[DD-RSH-CAM with spin-orbit coupling] CsYTe3O8 (R-3), at the r2SCAN geometry: theoretical electronic band gap = 5.80 eV
[r2SCAN0] rock-salt AgCl (Fm-3m), at the r2SCAN geometry: theoretical electronic band gap = 3.49 eV; vs experimental value: band gap = 3.33 eV (approximate)
[MS2] Pd3P2S8 (P-3m1): theoretical electronic band gap = 1.87 eV; vs experimental value: band gap = 2.0 eV (trigonal layered kagome, single crystal, optical transmittance)
[DFT (LDA)] Tl3VS4 (I-43m): theoretical electronic band gap = 1.77 eV; vs experimental value: band gap = 1.76 eV (cubic, photoconductivity)
[hybrid DFT (HSE06)] ZrSiO4 (I41/amd), on the r2SCAN structure: theoretical electronic band gap = 6.43 eV; vs experimental value: band gap = 6.5 eV (body-centred tetragonal, approximate)
[r2SCAN+D4] WCl4 (C2/m): theoretical electronic band gap = 0.40 eV
[QSGW] Rb2AgVS4 (Fddd), on the r2SCAN+rVV10 structure: theoretical electronic band gap = 2.98 eV
[r2SCAN+D3] OsO4 (C2/c): theoretical electronic band gap = 3.67 eV
[B3LYP] La4InSbS9 (P4_12_12), at the r2SCAN geometry: theoretical electronic band gap = 3.62 eV; vs experimental value: optical gap = 2.07 eV
[hybrid DFT (HSE06)] rock-salt NdN (remark: 4f levels left out): theoretical electronic band gap = 0.57 eV
[r2SCAN0] Cs2Hg3S4 (Ibam), on the r2SCAN+rVV10 structure: theoretical electronic band gap = 3.83 eV; vs experimental value: band gap = 2.81 eV (direct)
[r2SCAN0] gamma'-Bi2MoO6: theoretical electronic band gap = 4.94 eV; vs experimental value: Bi2MoO6 (orthorhombic, Pca21): band gap = 2.74 eV (powder, UV-vis diffuse reflectance)